Ba2TaSnO6 (P4/mmm) by SevenNet-0 (machine-learned potential) → G_Hill 68.13 GPa, VRH Young's modulus 165.0 GPa, single-crystal elastic constant C11 233.3 GPa, single-crystal elastic constant C12 59.55 GPa, single-crystal elastic constant C13 35.69 GPa, single-crystal elastic constant C33 152.1 GPa
monoclinic TiSiO4 (P2) by MACE-MPA-0+D3(BJ) (machine-learned potential) → G_Hill 21.35 GPa, VRH Young's modulus 50.33 GPa, Poisson's ratio (Voigt–Reuss–Hill average) 0.179, longitudinal sound speed in the polycrystalline material 4.599 km/s, transverse sound velocity v_t of the polycrystalline aggregate 2.876 km/s, Debye temperature from elastic wave velocities 382.4 K
CoTi (Pm-3m) by EAM (force field) (remark: not the ground state) → G_Hill 29.99 GPa, VRH Young's modulus 83.50 GPa, single-crystal elastic constant C11 132.6 GPa, single-crystal elastic constant C12 127.3 GPa, single-crystal elastic constant C44 87.65 GPa; vs experimental value: shear modulus 54 GPa, Young's modulus 143 GPa, C11 203 GPa (rectangular parallelepiped resonance), C12 129 GPa (rectangular parallelepiped resonance), C44 68 GPa (rectangular parallelepiped resonance)
Y2AlN3 (P-3m1) by PET-OMat-S (machine-learned potential) → G_Hill 77.58 GPa, VRH Young's modulus 202.0 GPa, single-crystal elastic constant C11 288.1 GPa, single-crystal elastic constant C12 131.4 GPa, single-crystal elastic constant C13 83.52 GPa, single-crystal elastic constant C33 356.3 GPa
orthorhombic CdZnSiO4 (Imma) by MACE-MPA-0 (machine-learned potential) → G_Hill 53.07 GPa, VRH Young's modulus 139.2 GPa
trigonal In4TeSe2S (P3m1) by SevenNet-l3i5+D3(BJ) (machine-learned potential) → G_Hill 9.89 GPa, VRH Young's modulus 26.32 GPa, single-crystal elastic constant C11 53.38 GPa, single-crystal elastic constant C12 26.81 GPa, single-crystal elastic constant C13 14.43 GPa, single-crystal elastic constant C33 29.97 GPa
orthorhombic Ti4ZrN5 (Immm) by PET-MAD-S 1.6 (machine-learned potential) → G_Hill 147.8 GPa, VRH Young's modulus 368.9 GPa, Poisson's ratio (Voigt–Reuss–Hill average) 0.248, longitudinal sound speed in the polycrystalline material 8.732 km/s, transverse sound velocity v_t of the polycrystalline aggregate 5.052 km/s, Debye temperature from elastic wave velocities 771.9 K
alpha-CsCl (Pm-3m) by DFT (PBEsol) → G_Hill 10.85 GPa, VRH Young's modulus 27.25 GPa, single-crystal elastic constant C11 37.63 GPa, single-crystal elastic constant C12 9.04 GPa, single-crystal elastic constant C44 9.02 GPa; vs experimental value: shear modulus 10.1 GPa (298 K, Hill average of single-crystal elastic constants, ultrasonic), Young's modulus 25 GPa, C11 37 GPa (CsCl type, 298 K), C12 8.89 GPa (single crystal, 300 K), C44 8.07 GPa (cubic, single crystal, 298 K)
CuAu-I ordered InGaAs2 (P-4m2) by DFT (PBE) (remark: doubtful) → G_Hill 28.28 GPa, VRH Young's modulus 72.11 GPa, single-crystal elastic constant C11 89.93 GPa, single-crystal elastic constant C12 30.39 GPa, single-crystal elastic constant C13 39.25 GPa, single-crystal elastic constant C33 83.32 GPa
rhombohedral Ga5AlP2As4 (R3) by GFN1-xTB (tight binding) → G_Hill 32.47 GPa, VRH Young's modulus 82.30 GPa, single-crystal elastic constant C11 107.0 GPa, single-crystal elastic constant C12 40.52 GPa, single-crystal elastic constant C13 27.08 GPa, single-crystal elastic constant C33 127.5 GPa
trigonal Ga6PAs5 (P3m1) by GFN1-xTB (tight binding) → G_Hill 28.62 GPa, VRH Young's modulus 73.74 GPa, single-crystal elastic constant C11 101.2 GPa, single-crystal elastic constant C12 40.70 GPa, single-crystal elastic constant C13 33.95 GPa, single-crystal elastic constant C33 103.2 GPa
rhombohedral YInN2 (R-3m) by PET-OMAD-S+D3(BJ) (machine-learned potential) → G_Hill 93.79 GPa, VRH Young's modulus 238.0 GPa, single-crystal elastic constant C11 329.0 GPa, single-crystal elastic constant C12 114.6 GPa, single-crystal elastic constant C13 94.59 GPa, single-crystal elastic constant C33 285.7 GPa
CrZr2N3 (I4/mmm) by MACE-MPA-0 (machine-learned potential) → G_Hill 106.8 GPa, VRH Young's modulus 277.8 GPa, single-crystal elastic constant C11 390.3 GPa, single-crystal elastic constant C12 168.6 GPa, single-crystal elastic constant C13 140.7 GPa, single-crystal elastic constant C33 405.5 GPa
tetragonal Ba2TiTaO6 (P4/mmm) by MACE-MPA-0 (machine-learned potential) → G_Hill 86.65 GPa, VRH Young's modulus 216.8 GPa, single-crystal elastic constant C11 292.2 GPa, single-crystal elastic constant C12 99.24 GPa, single-crystal elastic constant C13 87.53 GPa, single-crystal elastic constant C33 199.8 GPa
In5GaP6 (P-4m2) by PET-OMat-S+D3(BJ) (machine-learned potential) → G_Hill 33.04 GPa, VRH Young's modulus 85.16 GPa, single-crystal elastic constant C11 118.5 GPa, single-crystal elastic constant C12 29.49 GPa, single-crystal elastic constant C13 52.94 GPa, single-crystal elastic constant C33 96.99 GPa
zincblende SiGe by GFN1-xTB (tight binding) → G_Hill 39.14 GPa, VRH Young's modulus 100.3 GPa, single-crystal elastic constant C11 114.4 GPa, single-crystal elastic constant C12 57.32 GPa, single-crystal elastic constant C44 48.36 GPa
cubic RuSe2 (Pa-3) by PBE+D3(BJ) → G_Hill 100.4 GPa, VRH Young's modulus 247.2 GPa, single-crystal elastic constant C11 335.1 GPa, single-crystal elastic constant C12 62.15 GPa, single-crystal elastic constant C44 81.63 GPa
orthorhombic CdZnSe2 (Pmc2_1) by DFT (PBE) → G_Hill 19.32 GPa, VRH Young's modulus 51.36 GPa, Poisson's ratio (Voigt–Reuss–Hill average) 0.329, longitudinal sound speed in the polycrystalline material 3.804 km/s, transverse sound velocity v_t of the polycrystalline aggregate 1.919 km/s
tetragonal InBi (P4/nmm) by MACE-MPA-0 (machine-learned potential) → G_Hill 10.97 GPa, VRH Young's modulus 28.11 GPa, single-crystal elastic constant C11 40.37 GPa, single-crystal elastic constant C12 23.47 GPa, single-crystal elastic constant C13 16.71 GPa, single-crystal elastic constant C33 19.60 GPa
orthorhombic HfV2O6 (C222) by PET-OMat-S (machine-learned potential) → G_Hill 10.09 GPa, VRH Young's modulus 23.46 GPa
cubic TiN (Fm-3m), keeping the ZrN lattice by MACE-MPA-0 (machine-learned potential) → G_Hill 62.14 GPa, VRH Young's modulus 152.4 GPa, single-crystal elastic constant C11 125.5 GPa, single-crystal elastic constant C12 76.37 GPa, single-crystal elastic constant C44 113.4 GPa; vs experimental value: unstrained TiN (cubic, Fm-3m): shear modulus 192 GPa; unstrained TiN (rock-salt, Fm-3m): Young's modulus 466 GPa
trigonal Sn7Si (P3m1) by GFN1-xTB (tight binding) → G_Hill 17.73 GPa, VRH Young's modulus 48.23 GPa, single-crystal elastic constant C11 83.87 GPa, single-crystal elastic constant C12 49.74 GPa, single-crystal elastic constant C13 37.72 GPa, single-crystal elastic constant C33 99.80 GPa
alpha-WO3 (P4/nmm) by MACE-MPA-0 (machine-learned potential) → G_Hill 94.65 GPa, VRH Young's modulus 240.3 GPa, single-crystal elastic constant C11 329.5 GPa, single-crystal elastic constant C12 199.3 GPa, single-crystal elastic constant C13 83.91 GPa, single-crystal elastic constant C33 235.6 GPa
PdPt3O3Te (Pm) by MACE-MPA-0 (machine-learned potential) (remark: doubtful: it relaxed to a cell whose proportions differ from the given one's by over 8%) → G_Hill 17.12 GPa, VRH Young's modulus 47.55 GPa